First-principles data

We ran PBE+D3(BJ) on Ni3TeP3Cl3 (space group #146) and found that its ΔH_f is -0.22 eV/atom.

We ran DFT-LDA on the (101) surface of CeFe2Si2 (space group I4/mmm) (3.6 Å film) (remark: doubtful) and found that its mean distance to the closest neighbouring atom is 2.304 Å, its vertical distance between the film's topmost and bottommost nuclei is 2.877 Å and its minimum atomic pair distance r_min is 2.196 Å.

When a (11-20) slab of MgGeN2 (space group #156) (t_film = 8.0 Å) is calculated with HSE06 hybrid DFT, the computed E_g (direct) is 1.968 eV. In the lab, MgGeN2 (Pna21) shows a band gap of 4.28 eV (film, optical transmittance).

We ran DFT (PBEsol) on the (100) surface of Fe3Co2Ni (space group Cmmm) (7.6 Å film) and found that its density of states N(E) averaged over approximately E_F ± 0.2 eV is 0.943 states/eV per atom, its degree of spin polarisation around E_F is -71.37 % and its maximum atom-resolved spin moment is 2.900 μB.

We ran DFT (PBE) on gold incorporated on the zinc sublattice in zinc-blende ZnO (site fraction 1/16) and found that its net magnetic moment of the simulation cell (spin only) is 0.925 μB and its maximum atom-resolved spin moment is 0.291 μB.

We ran DFT (PBEsol) on neutral carbon in an interstitial position in V2H (space group #141) (V-rich environment, 24 atoms per supercell) and found that its formation enthalpy is -0.62 eV.

We ran DFT (PBEsol) on a 2D slab of InGaSeTe and found that its cell parameter a is 4.009 Å, its mean distance to the closest neighbouring atom is 2.618 Å, its height difference Δz between the highest and lowest atoms is 5.199 Å and its avg. distance from Se to its 3 NNs is 2.547 Å.

We ran r2SCAN meta-GGA on a (100) slab of LiBiSeTe (space group #31) (t_film = 6.7 Å) (remark: doubtful: it includes the strain energy of another functional's geometry) and found that its surface energy is 0.39 J/m².

When a (0001) slab of alpha2-Ti3Ga (t_film = 20.7 Å) is calculated with DFT (PBEsol), the E_vac − E_F is 4.20 eV.

When the (110) surface of B2 RuTi (space group Pm-3m) (8.6 Å film) is calculated with DFT (PBEsol), the E_vac − E_F is 4.64 eV.

When AgInSeS (space group #24) is calculated with DFT (PBE), the ΔH_f is -0.43 eV/atom.

We ran HSE06@PBE on Ga4P2SbAs (space group #82) and found that its computed E_g is 1.44 eV.

When a (010) slab of CrB-type ZrNi (t_film = 4.9 Å) is calculated with r2SCAN meta-GGA, the mean distance to the closest neighbouring atom is 2.604 Å, the vertical distance between the film's topmost and bottommost nuclei is 2.642 Å and the minimum atomic pair distance r_min is 2.552 Å.

When the (11-20) surface of SnGe4Si (space group P3m1) (4.1 Å film, hydrogen-capped) is calculated with DFT (PBEsol), the EA is 3.15 eV.

When InS (space group #194) is calculated with MACE-MPA-0+D3(BJ) (machine-learned potential), the atomic volume is 27.1 Å³ per atom. In the lab, InS (Pnnm) shows a volume of 23.29 Å³/atom (diffraction).

When TaWMo2P4 (space group #38) is calculated with r2SCAN meta-GGA, the cell parameter a is 3.253 Å, the lattice parameter b is 6.438 Å and the c is 11.29 Å.

When chlorine incorporated on the selenium sublattice (next to 2 Mo and 1 W) in WMoSe4 (space group #51) (site fraction 1/16) is calculated with rev-vdW-DF2, the computed largest eigenvalue gap in the neighborhood of the Fermi level is 0.662 eV and the computed energy separation between the highest filled and lowest empty states is 0.000 eV. In experiments on Mo0.5W0.5Se2 (monolayer, P63/mmc), the optical gap is 1.65 eV (monolayer, 12 K, photoluminescence).

We ran PET-OMat-S+D3(BJ) (machine-learned potential) on GaAl2P3 (space group #156) and found that its atomic volume is 20.2 Å³ per atom.

When the (010) surface of Ta2O5 (space group Cmmm) (13.0 Å film) is calculated with HSE06@PBE, the ionization energy is 6.82 eV.

When a sheet of CoPAs2Cl2 (space group C2) (2 layers) is calculated with DFT-LDA, the net spin moment is 0.17 μB/atom.

When HfTiBN (space group #160) is calculated with DFT (PBEsol), the density of states N(E) averaged over approximately E_F ± 0.4 eV is 0.251 states/eV per atom.

We ran HSE06@PBE on a 2D slab of 1T-SnSe2 (number of layers: 3) and found that its computed E_g is 1.23 eV. In the lab, bulk SnSe2 (P-3m1) shows a band gap of 1.05 eV (approximate value).

When the (100) surface of TiVGeSi3 (space group C2) (4.1 Å film) is calculated with DFT (PBE) (remark: doubtful: it includes the strain energy of another functional's geometry), the surface energy is 1.58 J/m².

When gamma-TiCu is calculated with PET-MAD-S 1.6 (machine-learned potential), the atomic volume is 14.1 Å³ per atom. As measured, it has a volume of 14.22 Å³/atom (diffraction).

When HfZrO4 (space group #14) is calculated with DFT (PBE), the atomic volume is 13.0 Å³ per atom.

We ran PW91 on a (11-20) slab of In2GaPAs2 (space group #156) (t_film = 8.3 Å) and found that its computed E_g is 1.11 eV.

We ran SevenNet-0 (machine-learned potential) on Al4BSb3As2 (space group #8) and found that its longitudinal sound velocity v_l (polycrystalline) is 4.646 km/s, its polycrystalline shear wave velocity is 2.325 km/s and its Θ_D (elastic) is 267.3 K.

We ran PET-OMat-S (machine-learned potential) on indium incorporated on the zinc sublattice in MgZnSiO4 (space group #24) (site fraction 1/4) and found that its substitution energy is 1.63 eV.

When LaB4C2 (space group #123) is calculated with DFT (PBEsol), the density of states N(E) averaged over approximately E_F ± 0.4 eV is 0.262 states/eV per atom.

We ran DFT-LDA on the (11-20) surface of RuIr (space group P-6m2) (9.6 Å film) and found that its density of states N(E) averaged over approximately E_F ± 0.2 eV is 1.442 states/eV per atom.

We ran DFT (PBEsol) on a neutral Li vacancy (next to 4 Au and 4 Li) in Li3Au (space group Fm-3m) (32-atom cell) and found that its mean outward NN displacement Δr around the defect is -0.341 Å and its largest displacement of a host atom is 0.741 Å.

We ran PBE+D3(BJ) on a 2D slab of BiVC2 (space group #156) (1-layer) (remark: doubtful) and found that its E_vac − E_F is 4.30 eV.